Compound	Space group	Case	measured	Method	Average atomic volume from MBD-corrected PBE [Å^3/atom]	E_latt (PBE+MBD) [kJ/mol]
AsF5	P63/mmc	scheme: MBD, parts: molecules	volume 15.42 Å³/atom (diffraction)	PBE+MBD	16.14	29.3